When V2O5 (Pmmn) is measured, the volume is 12.91 Å³/atom (diffraction). According to PBE+D3(BJ), alpha-vanadium(V) oxide has a volume of 13 Å³ per atom.

At the HSE06@PBE level, the orthorhombic AlLi4O6Ta(010) surface (Amm2, no. 38) (d_slab = 5.2 Å) shows an ionization potential of 6.4 eV.

According to PBE, Sb on the Se site (SbSe) in a sheet of germanium selenide (GeSe) (biaxially strained in plane by -1%, doped at 1 in 16) has a lattice constant a of 3.625 Å, a height between the outermost atoms of 1.987 Å, a mean distance from the doped site to its 3 nearest neighbours of 2.689 Å and a change in area per atom of 0.000 %.

At the PET-OMat-S (machine-learned potential) level, the (110) surface of galena (PbS) (Fm-3m) (4.2 Å film) shows a surface energy of 0.2 J/m².

According to EAM (force field), the tetragonal AlCu2Ti(110) surface (P4mm, no. 99) (d_slab = 6.2 Å) has a surface energy of 1.4 J/m².

At the PBE level, the (100) surface of Sr2TiSnO6 (I4/m) (11.3 Å film) shows an ionization potential of 6.2 eV.

According to vdW-DF-cx, neutral antisite Mo on the Zr sublattice (MoZr) in C15 Mo2Zr (24-atom host supercell, Mo-rich regime) (remark: doubtful: it includes the strain energy of another functional's geometry) has a formation energy of 1.5 eV.

According to PBE, the B20 GeRu(001) surface (P2_13, no. 198) (d_slab = 7.2 Å) has a work function of 4.6 eV.

According to PBEsol, N on the O site (NO) (next to 3 Cd and 1 Zn) in hexagonal CdO3Zn2 (P6_3mc, no. 186) (1 in every 18 substituted) (remark: doubtful: the moment doesn't fit the electron count, so bands are partly filled on this k-mesh) has a theoretical gap between filled and empty levels of 0.000 eV.

According to rVV10, PbSnO2 (I-4m2) has a lattice constant a of 7.943 Å, a lattice constant c of 10.01 Å, a density of 7.527 g/cm³, a mean distance to the nearest neighbour of 2.267 Å and a mean spacing of the layers of 5.006 Å.

According to PBEsol, a neutral vacant P site (VP) (site 1 of 2) in orthorhombic AsIn4P3 (Amm2, no. 38) (supercell size: 32 atoms) has a mean outward shift of the defect site's first shell of neighbours of -0.183 Å and a largest shift of a host atom of 0.737 Å.

According to HSE06@PBE, the 2H-GeSi(11-20) surface (3.9 Å thick hydrogen-passivated film) has an ionization potential of 5.9 eV.

According to MACE-MPA-0+D3(BJ) (machine-learned potential), rhombohedral AlInO3 (R3c, no. 161) has an elastic constant C44 of 91.21 GPa, a highest zone-centre vibration of the computed cell of 673.0 cm⁻¹, a Poisson's ratio (Hill average) of 0.267, a longitudinal speed of sound in a polycrystal of 7.022 km/s, a transverse speed of sound in a polycrystal of 3.959 km/s and an elastic Debye temperature of 602.2 K.

At the PBEsol level, ScAl2BiO6 (R3) shows a mean electronic relative permittivity of 5.340, a long-wavelength refractive index (mean over directions) of 2.311 and a birefringence (extraordinary less ordinary index) of -0.016.

According to PBE, a (10-10) film of molybdenum phosphide (MoP) (thickness t ≈ 14 Å) has a lattice constant a of 3.230 Å, a lattice constant b of 6.440 Å, a mean distance to the nearest neighbour of 2.411 Å and a height between the outermost atoms of 13.12 Å.

At the r²SCAN level, orthorhombic B2CoFe2Ni (Fmm2, no. 42) shows a net magnetic moment of 1.0 μB per atom.

At the PET-OMat-S (machine-learned potential) level, orthorhombic MoW (Cmme, no. 67) shows a volume of 16 Å³ per atom.

According to GFN1-xTB (tight binding), cubic AgCl4Cu3 (P-43m, no. 215) (remark: doubtful) has a hole mass (harmonic mean over directions) of 2.889 m_e.

According to PBE, the (100) surface of InBi (P4/nmm) (9.8 Å film) (remark: doubtful: it includes the strain energy of another functional's geometry) has a surface energy of 0.4 J/m².

At the SevenNet-0 (machine-learned potential) level, tetragonal Ba2CaO12PbTi4 (I4mm, no. 107) shows a volume of 13 Å³ per atom.

According to LDA, the monoclinic Na6Sn2Zn(010) surface (C2/m, no. 12) (d_slab = 5.4 Å) has a work function of 2.5 eV.

At the r²SCAN level, orthorhombic Cd2Ni3SiTi3 (Amm2, no. 38) (remark: doubtful: the cell and its end members may not have kept one structure) shows an energy of mixing from TiNiCd and TiNiSi in the P-62m structure of -33.76 meV/atom.

In experiments on BiTeCl (P63mc), the band gap is 0.77 eV (an absorption edge that doping may raise slightly, at 5 K, by infrared transmission, on thin flakes). According to r2SCAN+D4, a neutral vacant Cl site (VCl) in hexagonal bismuth tellurochloride (BiTeCl) (P6_3mc, no. 186) (biaxially strained by +1.6% in the (0001) plane (ordered-cell indices), supercell of 24 atoms) (remark: doubtful: the moment doesn't fit the electron count, so bands are partly filled on this k-mesh) has a theoretical widest gap near the Fermi level of 0.905 eV and a theoretical gap between filled and empty levels of 0.000 eV.

According to r2SCAN+D3(BJ)-ATM, orthorhombic MoS8TaW2 (Pmm2, no. 25) has a density of states within about 0.4 eV of the Fermi level of 0.199 states/eV per atom.